{"compound": "Cr5Si", "space_group": "Cmmm", "method": "r2SCAN meta-GGA", "highest magnetic moment on any atom [μB]": 2.26, "magnetization [T]": 0.00, "magnitude of the spin polarisation P at the Fermi energy [%]": 0.00, "E(lowest non-FM order) − E(FM) [meV per magnetic atom]": -115}
{"compound": "K1 Ni2 Se2", "space_group": "I4/mmm", "method": "revTPSS", "remark": "the magnetic order is undecided", "highest magnetic moment on any atom [μB]": 0.76, "magnetization [T]": 0.22, "magnitude of the spin polarisation P at the Fermi energy [%]": 15, "E(lowest non-FM order) − E(FM) [meV per magnetic atom]": 5}
{"compound": "O1 Sc1 Ti1", "space_group": "P3m1", "method": "r2SCAN meta-GGA", "remark": "the magnetic order is undecided", "highest magnetic moment on any atom [μB]": 0.64, "magnetization [T]": 0.00, "magnitude of the spin polarisation P at the Fermi energy [%]": 0.00, "E(lowest non-FM order) − E(FM) [meV per magnetic atom]": -3}
{"compound": "lacunar spinel GaV4Se8", "space_group": "F-43m", "lab value": "GaV4Se8 (rhombohedral lacunar spinel, R3m): saturation moment per atom 0.06462 μB (single crystal, in a saturating field, SQUID magnetometry)", "method": "r2SCAN meta-GGA", "highest magnetic moment on any atom [μB]": 1.28, "magnetization [T]": 0.22, "magnitude of the spin polarisation P at the Fermi energy [%]": 75, "E(lowest non-FM order) − E(FM) [meV per magnetic atom]": 11}
{"compound": "Sc4C2As", "space_group": "Cmcm", "method": "DFT (PBEsol)", "remark": "the magnetic order is undecided", "highest magnetic moment on any atom [μB]": 0.13, "magnetization [T]": 0.08, "magnitude of the spin polarisation P at the Fermi energy [%]": 9}
{"compound": "B1 Li1 Ni1 O3", "space_group": "C2/c", "method": "r2SCAN+U", "highest magnetic moment on any atom [μB]": 1.68, "magnetization [T]": 0.00, "E(lowest non-FM order) − E(FM) [meV per magnetic atom]": -2}
{"compound": "Cu5 In1 Y12", "space_group": "Immm", "method": "r2SCAN meta-GGA", "highest magnetic moment on any atom [μB]": 0.03, "magnetization [T]": 0.02, "magnitude of the spin polarisation P at the Fermi energy [%]": 7}
{"compound": "Ir3 Ni8", "space_group": "C2/m", "method": "r2SCAN meta-GGA", "remark": "the magnetic order is undecided", "highest magnetic moment on any atom [μB]": 0.89, "magnetization [T]": 0.62, "magnitude of the spin polarisation P at the Fermi energy [%]": 34, "E(lowest non-FM order) − E(FM) [meV per magnetic atom]": 1}
{"compound": "O9 Ru2 Sr3", "space_group": "P-1", "method": "r2SCAN meta-GGA", "remark": "the magnetic order is undecided", "highest magnetic moment on any atom [μB]": 0.86, "magnetization [T]": 0.00}
{"compound": "ordered YMg0.75Zn0.25", "space_group": "Im-3m", "method": "r2SCAN meta-GGA", "highest magnetic moment on any atom [μB]": 0.11, "magnetization [T]": 0.06, "magnitude of the spin polarisation P at the Fermi energy [%]": 16, "E(lowest non-FM order) − E(FM) [meV per magnetic atom]": 4.2}
{"compound": "La1 Mn1 Si2", "space_group": "Cmcm", "lab value": "ordered moment 2.07 μB (for Mn, 2 K, neutron powder diffraction), net moment 0.45 μB/atom (extrapolated to infinite field, at 4.2 K, by magnetic measurements, on a polycrystal)", "method": "r2SCAN meta-GGA", "highest magnetic moment on any atom [μB]": 3.50, "magnetization [T]": 0.00, "magnitude of the spin polarisation P at the Fermi energy [%]": 0.00, "E(lowest non-FM order) − E(FM) [meV per magnetic atom]": -81}
{"compound": "Fe13Ge3", "space_group": "Pm-3m", "method": "r2SCAN meta-GGA", "highest magnetic moment on any atom [μB]": 2.89, "magnetization [T]": 2.02, "magnitude of the spin polarisation P at the Fermi energy [%]": 48, "E(lowest non-FM order) − E(FM) [meV per magnetic atom]": 101}
{"compound": "Mn4 N3", "space_group": "I4/mmm", "method": "r2SCAN meta-GGA", "highest magnetic moment on any atom [μB]": 3.33, "magnetization [T]": 0.13, "magnitude of the spin polarisation P at the Fermi energy [%]": 47, "E(lowest non-FM order) − E(FM) [meV per magnetic atom]": -198}